Calculated properties

Crystal & Symmetry & Case & experimental value & Theory & Remark & Result \\
\hline
Rh3 Si2 & No. 164 & -1% biaxial strain in the (0001) plane & - & DFT (PBEsol) & - & lattice constant a 3.918 Å; lattice constant c 5.101 Å \\
La2CoNi & R3m & (11-20) surface, 4.0 Å film & - & DFT (PBE) & doubtful: the cell's symmetry or starting geometry may have kept it from a lower structure & work function 2.87 eV \\
As2 Ta1 & No. 12 & (0 0 1) slab, t$_{film}$ = 6.7 Å & - & optB88-vdW & - & computed band gap 0.00 eV \\
O5 Ta2 & No. 59 & (0 1 0) slab, t$_{film}$ = 19.7 Å & - & DFT (PBEsol) & doubtful: it includes the strain energy of another functional's geometry & surface energy 0.86 J/m² \\
L12 ScIr$_3$ & - & (1 1 1) slab, t$_{film}$ = 4.5 Å & - & DFT (r2SCAN) & - & density of states within about 0.2 eV of the Fermi level 0.968 states/eV per atom \\
Li2BaSrF6 & P4/mmm & - & - & DFT (PBEsol) & - & energy of formation -3.51 eV per atom \\
InAl3N4 & Cm & - & - & HSE03 & - & computed band gap 3.26 eV \\
Ga1 Te1 & No. 160 & ultrathin sheet, 1-layer & Ga1 Te1 (P63/mmc): smallest direct gap 1.45 eV (film, optical transmission) & HSE06@PBE & - & computed smallest direct gap 2.638 eV \\
monoclinic ZrO$_2$ & No. 14 & (0 1 0) slab, t$_{film}$ = 10.4 Å & ZrO2 (monoclinic, P21/c): mean surface energy 1.9 J/m² (surface enthalpy, derived from experimental data) & DFT-LDA & doubtful: it includes the strain energy of another functional's geometry & surface energy 2.74 J/m² \\
Al1 As4 Ga3 & No. 8 & (0 1 0) slab, t$_{film}$ = 4.1 Å & - & SCAN & doubtful: it includes the strain energy of another functional's geometry & surface energy 0.56 J/m² \\
Ag1 Li4 Na3 S4 & No. 215 & - & - & DFT (PBE) & - & energy of formation -1.02 eV per atom \\
Mo1 Se2 Ta1 Te2 & No. 187 & - & - & vdW-DF-C09 & doubtful & density of states within about 0.4 eV of the Fermi level 0.523 states/eV per atom \\
Hf1 Mo1 O6 Sr1 & No. 216 & neutral vacancy on the Sr sublattice, supercell of 36 atoms & - & DFT (PBE) & - & largest spin moment on one atom 0.119 μB \\
vacancy-ordered double perovskite Cs$_2$PbCl$_6$ & - & (1 1 0) slab, t$_{film}$ = 11.5 Å & - & DFT (PBE) & - & computed smallest direct gap 1.364 eV \\
alpha-WB & - & (1 1 0) slab, t$_{film}$ = 4.4 Å & - & SevenNet-0 (machine-learned potential) & - & surface energy 2.44 J/m² \\
Ni3Zn2Ga & P4/mmm & - & - & MACE-MPA-0 (machine-learned potential) & - & bulk modulus 145 GPa \\